DFT results

Task: estimate the DFT-PBEsol result for Bi$_2$SnIn$_2$Ca (Pmc2$_1$, #26).
Answer: volume 29.5 Å³ per atom

Q: What does DFT-r2SCAN give for Cu$_4$RuTa (F$\bar{4}$3m, #216)?
A: The volume is 12.5 Å³ per atom.

Task: estimate the MACE-MPA-0 (machine-learned potential) result for Ta6PdPt (Pm-3).
Answer: volume 17.1 Å³ per atom

Q: What does HSE06+D3 give for GaIn$_3$Te$_4$ (Cm, #8)?
A: The volume is 35.0 Å³ per atom.

Task: estimate the DFT-r2SCAN result for PrAsTe (Pnma).
Answer: volume 27.6 Å³ per atom
Measurements on PrAsTe (Pnma) find a volume of 26.90 Å³/atom (153 K, diffraction).

Task: estimate the DFT-PBEsol result for Al$_4$Au$_8$CaSr$_3$ (Imm2, #44).
Answer: volume 22.5 Å³ per atom

Q: What does DFT-PBEsol give for CuAu$_5$Ag$_4$ (P2/m, #10)?
A: The volume is 16.3 Å³ per atom.

Task: estimate the DFT-HSE06 result for InSiO$_3$ (P$\bar{3}$1m, #162).
Answer: volume 13.3 Å³ per atom

Q: What does PET-OMat-S+D3(BJ) (machine-learned potential) give for Ga$_2$InAsSb$_2$ (Imm2, #44)?
A: The volume is 28.6 Å³ per atom.

Task: estimate the DFT-r2SCAN result for Mn2Fe5Co (P-6m2) (remark: doubtful).
Answer: volume 12.7 Å³ per atom

Task: estimate the DFT-HSE06 result for AlB2-type YB$_2$.
Answer: volume 12.0 Å³ per atom
In experiments on YB2 (P6/mmm), the volume is 11.98 Å³/atom (diffraction).

Q: What does vdW-DF-cx give for CaSrSe$_2$S$_2$ (Pnc2, #30)?
A: The volume is 23.9 Å³ per atom.